DFT results

Within LDA, h-magnesium monoxide (P63/mmc before relaxation) is found to have a volume of 11 Å³/atom. In the lab, MgO (Fm-3m) shows a volume of 9.35 Å³/atom (300 K, diffraction).

rhombohedral ZrTa4W3C8 (space group R3m) (biaxial ε∥ = -1.6%, (0001) plane) was studied in PBEsol, where its density of states within about 0.4 eV of the Fermi level equals 0.367 states/eV per atom and its mean in-plane stress, positive in tension equals -9.374 GPa.

Within SevenNet-0 (machine-learned potential), cubic yttrium platinum antimonide (space group F-43m) is found to have a formation energy of -1.2 eV/atom.

InAlSb2 (space group P-4m2) (-2.25% biaxial strain in the (001) plane, other dimensions held) was studied in PBE (remark: without LO-TO splitting), where its highest zone-center phonon equals 317 cm-1.

Within PBE, monoclinic RuPdNi2Si4 (space group Pm) (+0.75% strain applied along the [010] axis) is found to have a calculated band gap of 0.0 eV.

Within LDA+SOC, trigonal WNbS2Se2 (space group P3m1) is found to have a density of states within about 0.2 eV of the Fermi level of 0.472 states/eV per atom.

SiO2 (space group P6222) (-1% uniaxial strain along [0001]) was studied in GLLB-SC, where its electron effective mass equals 0.57 m_e. Measurements on SiO2 (amorphous) find an electron mass of 0.5 m_e (film, tunnelling effective mass, thermally grown thin oxide, Fowler-Nordheim tunnelling).

tetragonal NbRu (space group P4/mmm) (+1% strain applied along the [110] axis) was studied in SevenNet-0 (machine-learned potential), where its lowest optical phonon at the zone centre (negative if imaginary) equals -28.24 cm⁻¹.

tetragonal KLaRu2O6 (space group P4/mmm) was studied in MACE-MPA-0 (machine-learned potential), where its volume equals 13 Å³/atom.

orthorhombic IrPtGe2 (space group Pmn2_1) (biaxial ε∥ = -1.6%, (001) plane) was studied in r2SCAN, where its density of states within about 0.2 eV of the Fermi level equals 0.135 states/eV per atom, its energy relative to the unstrained cell equals 8.547 meV/atom and its mean in-plane stress, positive in tension equals -5.366 GPa.

Within r2SCAN, ellisite (Tl3AsS3) (space group R3m) is found to have an electron effective mass of 0.43 m_e.

Within rev-vdW-DF2, FeZnTe2 (space group P-4m2) (+2.4% biaxial strain in the (001) plane) is found to have a volume of 26 Å³/atom.

Within rev-vdW-DF2, trigonal Ge5S4Se6 (space group P-3m1) is found to have a formation energy of -0.2 eV/atom.

monoclinic PbSi2CGe2 (space group Cm) (keeping the SnSi2CGe2 lattice) was studied in RPBE (remark: doubtful), where its density of states within about 0.2 eV of the Fermi level equals 0.201 states/eV per atom.

Within PBEsol, stannite-type Cu2ZnGeTe4 (+3% strain applied along the [001] axis) is found to have a lowest optical phonon at the zone centre (negative if imaginary) of 52.85 cm⁻¹.

cubic Li3Cd (space group Fm-3m) (+0.75% strain applied along the [111] axis) was studied in PBEsol (remark: doubtful: the k-mesh, or the interpolation on it, may be too coarse), where its density of states within about 0.2 eV of the Fermi level equals 0.445 states/eV per atom and its mean Fermi velocity equals 7.802 10⁵ m/s.

Within AM05, rhombohedral BiAlO3 (space group R3m) (under uniaxial strain of +1.5% in the [11-20] direction, other dimensions fixed) is found to have a calculated band gap of 2.3 eV.

Within PET-OMat-S (machine-learned potential), tetragonal Sr3Zr3In2N2 (space group P-4m2) (remark: without LO-TO splitting) is found to have a highest zone-center phonon of 501 cm-1.

Within PW91, BeY3PS4 (space group P-43m) (-1.5% biaxial strain in the (001) plane) is found to have an energy relative to the unstrained cell of 3.291 meV/atom and a mean in-plane stress, positive in tension of -1.537 GPa.

Within r2SCAN, monoclinic Hf2NbTi3C6 (space group C2/m) is found to have a lattice constant a of 16.41 Å, a lattice constant b of 3.161 Å, a lattice constant c of 5.450 Å, a density of 8.284 g/cm³, a mean distance to the nearest neighbour of 2.210 Å and a β of the conventional cell of 109.3 °.

CoSi (space group Fm-3m) was studied in r2SCAN (remark: doubtful: it includes the strain energy of another functional's geometry), where its energy relative to the P213 structure equals 771.1 meV/atom.

Within MACE-MPA-0 (machine-learned potential), rhombohedral HfZr3O8 (space group R-3m) is found to have a bulk modulus of 235 GPa.

Within r2SCAN+D3(BJ), TiSi2O6 (space group C2) is found to have a calculated smallest direct gap of 4.942 eV.

Within PBE, hexagonal Ba2Hf2Se3Te3 (space group P-6m2) (under 4 GPa) is found to have a density of states within about 0.2 eV of the Fermi level of 0.301 states/eV per atom.

TaSn3Se8 (space group P2/m) (+1% biaxial strain in the (010) plane) was studied in PBE+D3(BJ), where its volume equals 25 Å³/atom.

monoclinic Mg2HgIn2Ga (space group Pm) was studied in LDA, where its density of states within about 0.4 eV of the Fermi level equals 0.364 states/eV per atom.

monoclinic MgCdZn6O8 (space group Cm) (biaxial ε∥ = +0.5%, (001) plane) was studied in LDA, where its hole mass (harmonic mean over directions) equals 0.507 m_e.

triclinic PbGeSeS3 (space group P1) (keeping the SnGeSeS3 lattice) was studied in PBEsol, where its calculated smallest direct gap equals 0.640 eV.

monoclinic Au2P3 (space group C2/m) was studied in PET-OMat-S (machine-learned potential), where its formation energy equals -0.2 eV/atom. In the lab, Au2P3 (C2/m) shows a formation enthalpy of -97.5 kJ/mol (298 K, relative to white phosphorus).

tetragonal Mn3Pt (space group P-4m2) was studied in r2SCAN, where its magnetic moment equals 0.0 μB/atom.

rhombohedral GaAl3Sb4 (space group R3m) (biaxial ε∥ = +1.5%, (0001) plane) was studied in PET-OMat-S (machine-learned potential), where its energy relative to the unstrained cell equals 4.441 meV/atom and its mean in-plane stress, positive in tension equals 1.521 GPa.

monoclinic KYAg8 (space group C2/m) was studied in r2SCAN, where its density of states within about 0.2 eV of the Fermi level equals 0.308 states/eV per atom.